Computed values

DFT-r2SCAN run on In2Al5As6Sb in #160 finished: calculated minimum direct energy gap = 0.159 eV
DFT-PBEsol run on MgInBr2Cl in #123 (remark: doubtful: the cell and its end members may not have kept one structure) finished: mixing enthalpy with respect to Pm-3m MgInCl3 and Pm-3m MgInBr3 = -4.568 meV per atom
rVV10 run on Sn4S3O3 in #8 finished: E_form = -0.94 eV atom⁻¹
HISS run on LiIBr2 in #194 finished: calculated E_gap = 2.31 eV
HSEsol+SOC run on NaKAuAs in #40 finished: aggregate shear-wave velocity V_S = 1.163 km/s, elastic Debye temperature θ_D = 132.5 K
HISS run on TaWSiC3 in #156 finished: mean atomic volume = 12.2 Å³/atom
DFT-HSE06 run on Al3GaSnAs2Se in Cm finished: highest zone-center phonon frequency of the computed cell = 363.2 cm⁻¹, mixing enthalpy with respect to I-42m Ga4SnAs2Se and I-42m Al4SnAs2Se = -0.906 meV per atom
DFT-HSE06 run on Na2Li2Cl3Br in #123 (remark: doubtful: it includes the strain energy of another functional's geometry) finished: mixing enthalpy with respect to Pm-3m Li4Cl3Br and Pm-3m Na4Cl3Br = 28.56 meV per atom
mBJ run on SnHfSi2O8 in #35, on the lattice of SnGeSi2O8 finished: calculated E_gap = 5.17 eV
GAM run on NiCuP2 in #164 (remark: without LO-TO splitting) finished: highest phonon wavenumber at q = 0 (without LO–TO splitting) = 385 cm⁻¹
r2SCAN+D3(BJ) run on Ga2TeS in R3m finished: a-axis length = 3.852 angstrom, unit-cell edge length c = 24.14 angstrom, density = 4.804 g/cc, ⟨d_NN⟩ = 2.463 angstrom, shortest bond length from S to its first coordination sphere = 2.417 angstrom, longest S bond length in the first coordination shell = 2.417 angstrom
DFT-PBEsol run on SrPbWMoO8 in #82 finished: conduction-band effective mass = 1.45 m0
AM05 run on AuBiTe2 in #166, on the lattice of InBiTe2 finished: D(E) averaged from about 0.2 eV below to about 0.2 eV above E_F = 0.477 states/eV per atom, mean Fermi speed = 6.282 10⁵ m/s
DFT-PBEsol run on Zn6Se2Te3S in P1 finished: E_form = -0.53 eV atom⁻¹
MS2 run on KIrTe2 in #164 finished: E_form = -0.58 eV atom⁻¹
DFT-r2SCAN run on hexagonal hafnium diboride, -3% uniaxial strain along [11-20] finished: mean strain normal to the load axis = 0.475 %
DFT-r2SCAN run on ZnCu2GeTeSe3 in #8 finished: E_form = -0.37 eV atom⁻¹
revTPSS run on Rh2CuZn3 in Cmmm finished: D(E) averaged from about 0.2 eV below to about 0.2 eV above E_F = 0.183 states/eV per atom
BEEF-vdW run on wurtzite magnesium selenide in #186, +1.5% biaxial strain in the (11-20) plane finished: calculated E_gap = 2.57 eV [measured: unstrained MgSe (zinc blende, F-43m): band gap 4.05 eV (300 K)]
DFT-HSE06 run on FrNa4Br5 in Immm finished: mean atomic volume = 32.9 Å³/atom
DFT-PBEsol run on Al5N2P2As in Imm2 finished: mean atomic volume = 16.0 Å³/atom
DFT-r2SCAN run on PdAuIn2 in #164 finished: mean atomic volume = 21.2 Å³/atom
PET-MAD-S 1.6+D3(BJ) (machine-learned potential) run on AlBNP in #156, at 15 GPa finished: mean atomic volume = 10.5 Å³/atom
DFT-PBEsol run on ZrIr5P in #123 finished: bulk modulus K = 298 GPa
PET-OMat-S (machine-learned potential) run on Cu5Al in #189 finished: E_form = -0.13 eV atom⁻¹
DFT-r2SCAN run on MoAl in #51 finished: E_form = -0.14 eV atom⁻¹
TASK run on 2H-molybdenum(IV) telluride in #194, +1% uniaxial strain along [0001] finished: calculated minimum direct energy gap = 1.149 eV [measured: unstrained MoTe2 (P63/mmc): smallest direct gap 1.03 eV (room-temperature photoluminescence)]
DFT (LDA) run on In5AlN3P3 in P3m1 finished: E_form = -0.18 eV atom⁻¹
DFT-PBEsol run on cinnabar-type HgSe in P3221 (remark: doubtful) finished: static k value = 30.8 [measured: HgSe (phase not stated): static permittivity 25.6 (298 K, at 10 kHz-1 MHz)]
DFT-HSE06 run on BaRh2Sn in R-3m, +0.75% uniaxial strain along [0001] finished: min. optical phonon freq. at Γ (imag. as negative) = 56.69 cm⁻¹
DFT-r2SCAN run on ScAgGa2 in #123 finished: density = 6.934 g/cc, ⟨d_NN⟩ = 2.904 angstrom, a-axis length = 4.152 angstrom, unit-cell edge length c = 4.059 angstrom, average distance from the Sc site to its 12 nearest neighbors = 2.914 angstrom
DFT-HSE06 run on CuAl4GaO8 in #160 finished: calculated minimum direct energy gap = 2.299 eV